DFT results

ordered In₀.₂₅Al₀.₇₅Sb (No. 121), +2% (100) biaxial strain by PET-OMAD-S (machine-learned potential) -> E(ε) − E(0) 5.073 meV per atom, average of the two in-plane principal stresses (tension taken as positive) 1.323 GPa
TaNiCuAl (F-43m) by WC -> DOS near EF (about ±0.2 eV) 0.481 states/eV per atom, average vF 4.385 10⁵ m/s
CuPdLa₂Ge₂ (No. 187) by SevenNet-0 (machine-learned potential) -> enthalpy of formation -0.8 eV per atom
CoNb (P4/mmm) by SOGGA -> DOS near EF (about ±0.4 eV) 1.097 states/eV per atom
Au₄H₄SeS₃ (No. 8), -2.4% (100) biaxial strain by r²SCAN+D3(BJ) -> lattice constant a 12.24 Å, cell length b 6.854 Å, c 6.057 Å, density 7.244 g/cm³, mean nearest-neighbour (NN) spacing 1.696 Å, shortest Au nearest-neighbour distance 2.310 Å
Fe2BiSbO8 (Immm), +2.4% uniaxial strain along [100] by HSE06 (remark: doubtful: the k-points may have missed a band edge, or a crossing of bands) -> theoretical electronic band gap 2.0 eV
MgC₂ (No. 136), +1.6% biaxial strain in (110), no Poisson relaxation by r2SCAN -> mean nearest-neighbour (NN) spacing 1.559 Å, shortest C nearest-neighbour distance 1.246 Å, distance from carbon to the furthest atom in its first coordination sphere 1.249 Å
AgNa₂Au (No. 119) by BEEF-vdW -> theoretical electronic band gap 0.0 eV
CuCNSe (P63mc) by PBEsol -> mean atomic volume 19 A^3/atom
Cd2As2O7 (C2/c) by HSE06 (remark: doubtful) -> max. Γ phonon freq. (computed cell) 981.0 cm-1
Mg3Hg2SSe4 (R3m) by HSE06 -> theoretical electronic band gap 1.0 eV
MoS₃ (No. 74), +2% (001) biaxial strain by CHGNet 0.3.0 (machine-learned potential) -> lowest optical phonon frequency at Γ (imaginary shown as negative) -178.5 cm-1
Pb₂TlCsCl₆ (No. 146) by PET-MAD-S 1.6 (machine-learned potential) -> Hill shear modulus 5.13 GPa, Hill Young's modulus EH 14.19 GPa, single-crystal elastic constant C11 32.05 GPa, single-crystal elastic constant C12 22.00 GPa, single-crystal elastic constant C13 16.47 GPa, single-crystal elastic constant C33 20.10 GPa
GaV₄SiN₂ (No. 187) by HSE06 -> DOS near EF (about ±0.2 eV) 0.628 states/eV per atom
GaCaPO (No. 156) by ωB97X -> theoretical electronic band gap 7.1 eV
Rb2ZrBr6 (I4/m) by r2SCAN (remark: without LO-TO splitting) -> maximum zone-center phonon frequency (no LO-TO splitting) 226 cm-1
FeCd2Ag (P4/mmm), +1% biaxial strain in the (001) plane by MACE-MPA-0 (machine-learned potential) (remark: without LO-TO splitting) -> maximum zone-center phonon frequency (no LO-TO splitting) 180 cm-1
ZnRhMg (No. 74), cell parameters taken from MgAgZn by r2SCAN -> DOS near EF (about ±0.2 eV) 0.769 states/eV per atom, unscreened plasma energy averaged over polarisation directions 4.741 eV, direction-averaged ρλ 11.59 10⁻¹⁶ Ω m²
SnCuNi₂ (No. 119) by PBEsol -> DOS near EF (about ±0.2 eV) 0.599 states/eV per atom, average vF 5.269 10⁵ m/s, Hill shear modulus 50.87 GPa, Hill Young's modulus EH 138.9 GPa, single-crystal elastic constant C11 215.6 GPa, single-crystal elastic constant C12 148.9 GPa
wolframite-type WMgO₄, +1.12% shear deformation between [100] and [010] by PBEsol (remark: without LO-TO splitting) -> maximum zone-center phonon frequency (no LO-TO splitting) 902 cm-1 [measured: unstrained WMgO4 (wolframite, P2/c): highest zone-centre phonon 916.8 cm⁻¹ (single crystal, Raman scattering)]
KScF₄ (No. 123) by r2SCAN -> enthalpy of formation -3.8 eV per atom
full-Heusler Ru₂TiGe, +3.6% shear deformation between [110] and [001] by r2SCAN (remark: without LO-TO splitting) -> maximum zone-center phonon frequency (no LO-TO splitting) 260 cm-1
anatase TiO₂ (No. 141) by GFN1-xTB (tight binding) -> mean atomic volume 10 A^3/atom [measured: volume 11.36 Å³/atom (diffraction)]
Ti₂Ba₃O₇ (No. 42), uniaxial [010] strain of -1.5% by HSE06 -> theoretical minimum vertical band gap 4.130 eV